- ordered MoS₀.₅Se₁.₅, two-dimensional structure, -0.75% biaxial strain in its plane: PBE0@PBE (remark: doubtful) ionization energy 6.13 eV
- ZrSSe, sheet, +2% biaxial strain in its plane: GFN1-xTB (tight binding) harmonic average of the effective mass of holes over crystal directions 0.533 mₑ, elastic strain energy 6.651 meV per atom, mean in-plane 2D stress (positive = tensile) 1.207 N/m
- SnGeSi4N8 [Pm]: GFN1-xTB (tight binding) volume per atom 11.8 Å³/atom
- rock-salt HfN [Fm-3m]: r²SCAN volume per atom 11.5 Å³/atom; vs measured: volume = 11.53 Å³/atom (diffraction)
- BaSnS₃ [P3m1]: optB88-vdW ΔHf -1.00 eV/atom
- Ru3Ni [Immm]: PBE density of states within about 0.2 eV of the Fermi energy 1.110 states/eV per atom, mean Fermi speed 3.466 10⁵ m/s
- TiMo₃Al₂C₂ [P3m1], +2% uniaxial strain along [0001]: r2SCAN+rVV10 (remark: doubtful: the k-mesh, or the interpolation on it, may be too coarse) density of states within about 0.2 eV of the Fermi energy 0.374 states/eV per atom
- NbWO₅ [I4mm]: SevenNet-l3i5 (machine-learned potential) volume per atom 19.3 Å³/atom
- SrCaZrTiO₆ [P4̄2₁m]: r²SCAN configurational energy (I4̄ ordering taken as zero) 4.324 meV per atom
- Sb2Te3 [R-3m], -2% biaxial strain in the (0001) plane: PBE+D3(BJ) volume per atom 30.9 Å³/atom; vs measured: unstrained Sb2Te3 (R-3m): volume = 31.97 Å³/atom (302 K, diffraction)
- CsNa2 [P63/mmc]: PBE density of states within about 0.4 eV of the Fermi energy 0.593 states/eV per atom
- tetragonal BaTiO3 [P4mm], on the lattice of PbTiO3: HSE06 calculated smallest direct gap 3.986 eV; vs measured: unstrained BaTiO3 (P4mm): smallest direct gap = 3.05 eV (298 K, optical absorption)
- HfCl₄ [P2/c]: GLLB-SC calculated energy gap 6.37 eV
- rhombohedral perovskite LaAlO₃, +0.75% uniaxial strain along [11-20]: MACE-MPA-0 (machine-learned potential) softest optical mode frequency at q = 0 (negative if unstable) 31.71 1/cm
- ordered HfS₁.₅Te₀.₅ [P3m1]: r2SCAN+rVV10 mass per unit volume 6.684 g/cm^3, nearest-neighbor distance averaged over all atoms 2.611 Å, unit-cell parameter a 3.595 Å, lattice constant c 12.89 Å, Hf-site bond length averaged over the 6 nearest neighbours 2.643 Å
- rutile SnO₂ [P4₂/mnm], +2% biaxial strain in the (110) plane: r²SCAN lattice strain Δd/d0 of the (110) planes -0.747 %
- Fe₄CoPtNi₂ [P4/mmm]: PBEsol volume per atom 11.5 Å³/atom
- CuAuClI [Pmm2]: vdW-DF-cx volume per atom 26.9 Å³/atom
- PdHfO₃ [R3̄], +3% uniaxial strain along [0001]: PET-OMAD-S (machine-learned potential) volume per atom 12.3 Å³/atom
- 4H-SiC [P63mc]: LDA (remark: without LO-TO splitting) highest phonon wavenumber at q = 0 (without LO–TO splitting) 918 1/cm; vs measured: SiC (3-layer polytype, F-43m): highest zone-centre phonon = 795 cm⁻¹ (Raman)
- ordered Ge₀.₅Si₀.₅O₂ [I4̄], -2% uniaxial strain along [100]: PBE lattice constant c 7.575 Å, mass per unit volume 2.913 g/cm^3, nearest-neighbor distance averaged over all atoms 1.656 Å, shortest center-to-vertex distance in the Ge coordination polyhedron 1.755 Å, longest Ge bond length in the first coordination shell 1.756 Å, mean transverse strain ε_trans 0.100 %
- wurtzite CdO: r²SCAN volume per atom 16.5 Å³/atom; vs measured: CdO (Fm-3m): volume = 12.95 Å³/atom (diffraction)
- La2MnAlO6 [P4/mmm], at 10 GPa: PBE density of states within about 0.2 eV of the Fermi energy 0.199 states/eV per atom, spin polarization ratio near the Fermi energy -47.48 %
- 6H-GeC [P63mc], started as P63mc (form 2): SevenNet-0 (machine-learned potential) ΔHf 0.41 eV/atom